Computed values

perovskite calcium stannate / PET-OMat-S+D3(BJ) (machine-learned potential) / mean atomic volume: 12.6 A^3/atom; vs measured: volume 12.42 Å³/atom (diffraction)
TaHf2W3 intermetallic (space group No. 123) / PET-OMat-S (machine-learned potential) / formation energy per atom: 0.09 eV/atom
HgS4SeZn4 (space group No. 44) / HISS+SOC / theoretical min. direct gap: 2.531 eV
Cs2BaCl2Br2 (space group I4/mmm), on the lattice of Cs2PbCl2Br2 / HSE06 hybrid DFT / theoretical bandgap energy: 5.63 eV
SnGeO4 (space group Cmmm), +3% biaxial strain in the (001) plane / AM05 / mean atomic volume: 11.6 A^3/atom
S2Se2SnTi (space group No. 164), constrained to the TiPtS2Se2 lattice / HSE06+D3(BJ) / min. optical phonon freq. at Γ (imag. as negative): 52.04 cm⁻¹
rubidium calcium tin oxide (Rb2CaSnO4) (space group No. 10) / DFT (PBEsol) / mean atomic volume: 15.8 A^3/atom
wurtzite cadmium selenide (space group No. 186) / DFT (PBEsol) (remark: without LO-TO splitting) / highest-frequency Γ mode without LO–TO splitting: 184 cm⁻¹
Mo3S6Te2Ti (space group No. 156), (0001) in-plane biaxial strain of +1.5% / DFT-LDA / mean atomic volume: 19.3 A^3/atom
TiZrSSe3 (space group P3m1) / BEEF-vdW / mean atomic volume: 25.3 A^3/atom
Ir3Cu (space group Pmmm) / r2SCAN meta-GGA / cell length a: 2.710 angstrom / length of lattice vector b: 3.766 angstrom / unit-cell edge length c: 5.343 angstrom / ρ: 19.50 g/cc / mean NN distance: 2.649 angstrom
ScPt2Sn intermetallic (space group No. 139) / rev-vdW-DF2 / theoretical bandgap energy: 0.00 eV
zinc silicon nitride (space group No. 122) / PET-OMat-S (machine-learned potential) (remark: without LO-TO splitting) / highest-frequency Γ mode without LO–TO splitting: 864 cm⁻¹
silver nitrate (space group No. 167), shear strain of +3% between the [0001] and [11-20] directions / mBEEF / E_strained − E_unstrained: 0.021 meV atom⁻¹ / stress in shear: 0.249 GPa
delafossite silver aluminate (space group No. 166), at 3 GPa / r2SCAN meta-GGA / bulk modulus K: 189 GPa
O8Pb2SiSn (space group No. 12) / r2SCAN meta-GGA / average distance from the Pb site to its 6 nearest neighbors: 2.155 angstrom